First-principles data

HSE06 run on Pt2Co3Fe [No. 10] (remark: doubtful) finished: volume = 13.6 Å3/atom
HSE03 run on Mo3NbTaTi [No. 35] finished: volume = 16.2 Å3/atom
GFN1-xTB (tight binding) run on SnGe3 [No. 31] finished: volume = 26.0 Å3/atom
r²SCAN+D3(BJ) run on lanthanum indium oxide [No. 167] finished: volume = 13.9 Å3/atom; vs experiment: LaInO3 (Pnma): volume 13.97 Å³/atom (295 K, diffraction)
HSE06 run on CoAuTa [No. 194] finished: volume = 14.8 Å3/atom
LDA run on CuGaSe2 [P3m1] finished: volume = 21.4 Å3/atom; vs experiment: CuGaSe2 (I-42d): volume 21.76 Å³/atom (293 K, diffraction)
LDA run on NbHfC2 [No. 166], +1% isotropic strain within the (11-20) plane finished: volume = 11.5 Å3/atom
MACE-MPA-0 (machine-learned potential) run on PtDySi3 [No. 107] finished: volume = 17.5 Å3/atom
CAM-B3LYP run on Cd4K2Cs2AsP3 [No. 8], P = 0.5 GPa finished: volume = 30.8 Å3/atom
r2SCAN run on yttrium diboride [No. 139] finished: volume = 15.8 Å3/atom; vs experiment: YB2 (P6/mmm): volume 11.98 Å³/atom (diffraction)
rSCAN run on Al2CaP2 [No. 166] finished: volume = 21.3 Å3/atom
HSE12s+SOC run on TaW4Mo [Pm] finished: volume = 16.0 Å3/atom
r²SCAN+rVV10 run on Co4AuSc [No. 216] finished: volume = 13.2 Å3/atom
WC run on PbSn3Rh2 [No. 42], P = 6 GPa finished: volume = 19.4 Å3/atom
PBEsol run on TlCaSbBr2Cl4 [No. 5] finished: volume = 33.0 Å3/atom
rVV10 run on TiHf4S6Se4 [No. 156], -0.5% uniaxial deformation along [1-100] finished: volume = 23.3 Å3/atom